Formula & Symmetry & Case & Theory & Remark & Result & experimental value \\
\hline
K2GaInO4 & P2/m & - & vdW-DF3-opt2 & - & wavenumber of the lowest-lying optical phonon at the Brillouin zone centre (negative if imaginary) 111.9 cm-1 & - \\
MgLa2SnO6 & R-3, no. 148 & +1.6% uniaxial deformation along [0001] & optPBE-vdW & without LO-TO splitting & highest Γ-point phonon frequency 636 cm-1 & unstrained MgLa2SnO6 (P21/c): highest zone-centre phonon 668.6 cm⁻¹ (powder, Raman) \\